First-principles data

## WC-type MoN
PBE+D2 results
DOS near E_F (about ±0.2 eV): 0.535 states/eV per atom
avg. Fermi velocity v_F: 6.366 10⁵ m/s
energy per atom referenced to the P63mc structure: 110.0 meV atom⁻¹

## MnFePt6 (P4/mmm)
DFT-LDA results
DOS near E_F (about ±0.2 eV): 0.885 states/eV per atom
degree of spin polarisation around E_F: -2.45 %
maximum local spin moment: 3.762 Bohr magnetons

## stumpflite (PtSb), starting from the P63/mmc structure
GGA-PBEsol results
DOS near E_F (about ±0.2 eV): 0.446 states/eV per atom
avg. Fermi velocity v_F: 8.054 10⁵ m/s
G_VRH: 35.52 GPa
E_Hill: 98.38 GPa
C11: 182.4 GPa
C12: 123.1 GPa

## cubic IrCo3 (Pm-3m, no. 221)
GGA-PBE results
DOS near E_F (about ±0.2 eV): 1.492 states/eV per atom
avg. Fermi velocity v_F: 2.948 10⁵ m/s
degree of spin polarisation around E_F: -32.32 %
maximum local spin moment: 1.603 Bohr magnetons

## monoclinic PdNi3Si4 (Pm, no. 6), +3.6% uniaxial deformation along [001]
GGA-PBEsol results
DOS near E_F (about ±0.2 eV): 0.316 states/eV per atom
E_strained − E_unstrained: 6.334 meV atom⁻¹
applied uniaxial stress (σ > 0 for tension): 4.652 GPa

## NbV (Pm-3m), on the lattice of NbW
GGA-PBE results
DOS near E_F (about ±0.2 eV): 1.982 states/eV per atom
avg. Fermi velocity v_F: 3.815 10⁵ m/s
maximum local spin moment: 0.000 Bohr magnetons

## Mn2RuNbO6 (R3)
PW91 results
remark: not the ground state
DOS near E_F (about ±0.2 eV): 0.368 states/eV per atom
degree of spin polarisation around E_F: 99.87 %
maximum local spin moment: 4.167 Bohr magnetons

## orthorhombic ordered Ta0.5Nb0.5HfGe2 (Pmmm, no. 47), (001) biaxial strain, ε = -1.2%
PBE+D3(BJ) results
DOS near E_F (about ±0.2 eV): 0.453 states/eV per atom
E_strained − E_unstrained: 2.775 meV atom⁻¹
mean in-plane stress (negative in compression): -2.172 GPa

## monoclinic SbTaS4 (Cm, no. 8), at a pressure of 3 GPa
PBE+D3(BJ) results
DOS near E_F (about ±0.2 eV): 0.251 states/eV per atom

## ScY (R-3m)
GGA-PBEsol results
DOS near E_F (about ±0.2 eV): 1.582 states/eV per atom
avg. Fermi velocity v_F: 2.768 10⁵ m/s

## tetragonal Cu2MnSnS4 (I-42m, no. 121), cell parameters taken from Cu2MnSnSe4
GGA-PBEsol results
remark: doubtful
DOS near E_F (about ±0.2 eV): 0.118 states/eV per atom
degree of spin polarisation around E_F: 21.31 %

## niggliite (PtSn), -2% uniaxial deformation along [1-100]
GGA-PBEsol results
DOS near E_F (about ±0.2 eV): 0.365 states/eV per atom
avg. Fermi velocity v_F: 9.655 10⁵ m/s
E_strained − E_unstrained: 1.754 meV atom⁻¹
applied uniaxial stress (σ > 0 for tension): -1.582 GPa

## orthorhombic SiC (Pmma, no. 51)
GGA-PBE results
DOS near E_F (about ±0.2 eV): 0.215 states/eV per atom
avg. Fermi velocity v_F: 7.716 10⁵ m/s

## orthorhombic Na2ZnGe (Cmcm, no. 63), +2.4% shear, axes [010] and [100]
r²SCAN results
remark: doubtful
DOS near E_F (about ±0.2 eV): 0.062 states/eV per atom

## rhombohedral WTiCN (R3m, no. 160)
GGA-PBEsol results
DOS near E_F (about ±0.2 eV): 0.335 states/eV per atom
avg. Fermi velocity v_F: 6.371 10⁵ m/s

## hexagonal ordered Ta0.25Nb0.75N (P-6m2, no. 187)
GGA-PBEsol results
DOS near E_F (about ±0.2 eV): 0.092 states/eV per atom

## NbSeTe, 2D form
DFT-LDA results
DOS near E_F (about ±0.2 eV): 1.040 states/eV per atom

## InGaSe3 (P63/mmc), on the lattice of InGaS3
GGA-PBE results
remark: doubtful
DOS near E_F (about ±0.2 eV): 0.023 states/eV per atom

## CoNi3 (R-3m), +1.5% biaxial strain in the (0001) plane
DFT-LDA results
DOS near E_F (about ±0.2 eV): 1.281 states/eV per atom
avg. Fermi velocity v_F: 2.786 10⁵ m/s
degree of spin polarisation around E_F: -72.11 %
maximum local spin moment: 1.553 Bohr magnetons
E_strained − E_unstrained: 7.331 meV atom⁻¹
mean in-plane stress (negative in compression): 7.625 GPa
measured: unstrained CoNi3 (alloy, Fm-3m): ordered moment = 1.9 μB (for Co, neutron diffuse scattering)

## hexagonal Sn2CS (P6_3/mmc, no. 194)
rSCAN results
DOS near E_F (about ±0.2 eV): 0.295 states/eV per atom

## HfSeTe, 2D form, both in-plane lattice constants changed by +1.2%
DFT-LDA results
DOS near E_F (about ±0.2 eV): 0.147 states/eV per atom

## monoclinic NiMo3 (P2/m, no. 10)
SCAN results
DOS near E_F (about ±0.2 eV): 0.830 states/eV per atom
avg. Fermi velocity v_F: 3.687 10⁵ m/s

## tetragonal AgCuAl (I4mm, no. 107), at a pressure of 16 GPa
GGA-PBEsol results
DOS near E_F (about ±0.2 eV): 0.209 states/eV per atom
avg. Fermi velocity v_F: 11.04 10⁵ m/s

## trigonal TiPtSe2Te2 (P-3m1, no. 164), at a pressure of 3 GPa
GGA-PBEsol results
DOS near E_F (about ±0.2 eV): 0.627 states/eV per atom
maximum local spin moment: 0.000 Bohr magnetons

## hcp Co (P63/mmc), +1% uniaxial strain along [0001]
GGA-PBE results
DOS near E_F (about ±0.2 eV): 0.835 states/eV per atom
avg. Fermi velocity v_F: 3.822 10⁵ m/s
degree of spin polarisation around E_F: -64.95 %
maximum local spin moment: 1.681 Bohr magnetons
measured: unstrained Co (P63/mmc): ordered moment = 1.71 μB (powder, for Co)

## trigonal WV3N4 (P-3m1, no. 164)
GGA-PBEsol results
DOS near E_F (about ±0.2 eV): 0.321 states/eV per atom

## tetragonal TiW (P4/mmm, no. 123)
r²SCAN results
DOS near E_F (about ±0.2 eV): 0.861 states/eV per atom
avg. Fermi velocity v_F: 5.092 10⁵ m/s
degree of spin polarisation around E_F: 2.32 %
maximum local spin moment: 0.517 Bohr magnetons

## cubic Hf3MoC4 (Pm-3m, no. 221)
WC results
DOS near E_F (about ±0.2 eV): 0.347 states/eV per atom

## rhombohedral CoNi2Fe2 (R3m, no. 160)
r²SCAN results
DOS near E_F (about ±0.2 eV): 0.869 states/eV per atom
degree of spin polarisation around E_F: -69.96 %
maximum local spin moment: 2.846 Bohr magnetons

## orthorhombic TiNbMo2 (Imm2, no. 44), (001) biaxial strain, ε = +1.6%
rev-vdW-DF2 results
DOS near E_F (about ±0.2 eV): 0.936 states/eV per atom
E_strained − E_unstrained: 7.110 meV atom⁻¹
mean in-plane stress (negative in compression): 3.886 GPa

## monoclinic TiTaVSi6 (P2, no. 3), (001) biaxial strain, ε = -3%
SCAN results
DOS near E_F (about ±0.2 eV): 0.247 states/eV per atom
E_strained − E_unstrained: 38.03 meV atom⁻¹
mean in-plane stress (negative in compression): -15.31 GPa

## Ti2GaAl (Cmmm), +1.5% uniaxial strain along [010], other dimensions held
GGA-PBE results
DOS near E_F (about ±0.2 eV): 0.866 states/eV per atom
avg. Fermi velocity v_F: 3.204 10⁵ m/s
E_strained − E_unstrained: 1.371 meV atom⁻¹
applied uniaxial stress (σ > 0 for tension): 2.567 GPa